Task: estimate the r2SCAN result for Hf₂FePdSb₂ in I-42d.
Answer: volume per atom 19.7 Å^3/atom

Q: What does r2SCAN give for TiIrGe in P-62c?
A: The volume per atom is 15.4 Å^3/atom.

Task: estimate the r2SCAN+U result for Ca2NiOsO6 in P21/c.
Answer: volume per atom 11.3 Å^3/atom

Task: estimate the r2SCAN result for Mg₃Pt₄Ga in I4/mmm.
Answer: volume per atom 15.2 Å^3/atom

Q: What does r2SCAN give for PuIrSn in P-62m?
A: The volume per atom is 21.4 Å^3/atom.

Q: What does r2SCAN+U give for TlAgCu₂F₈ in I422?
A: The volume per atom is 12.8 Å^3/atom.

Q: What does r2SCAN give for Sr₂O(CN₂) in R-3m?
A: The volume per atom is 16.9 Å^3/atom.

Task: estimate the r2SCAN result for EuNi2GeSi in I4mm.
Answer: volume per atom 16.2 Å^3/atom

Q: What does r2SCAN give for Ca5Al2Sb in I4/mcm?
A: The volume per atom is 30.6 Å^3/atom.

Task: estimate the r2SCAN result for MgAg₄ in Immm.
Answer: volume per atom 17.5 Å^3/atom

Q: What does r2SCAN give for ErCd in Pm-3m?
A: The volume per atom is 25.0 Å^3/atom.

Task: estimate the r2SCAN result for Ti₅Ge₂Bi in I4/mcm.
Answer: volume per atom 17.3 Å^3/atom

Q: What does r2SCAN give for Tl₂U₃O₈(IO₃)₄ in P-1?
A: The volume per atom is 17.2 Å^3/atom.
Experiment gives it a volume of 16.78 Å³/atom (diffraction).

Q: What does r2SCAN give for α-MoB2 in P6/mmm?
A: The volume per atom is 8.7 Å^3/atom.
Experimentally, it has a volume of 8.27 Å³/atom (diffraction).

Task: estimate the r2SCAN result for Zr₂As₂TeS in Imm2.
Answer: volume per atom 21.3 Å^3/atom

Q: What does r2SCAN+U give for Na₂BaMnF₆ in R3?
A: The volume per atom is 15.0 Å^3/atom.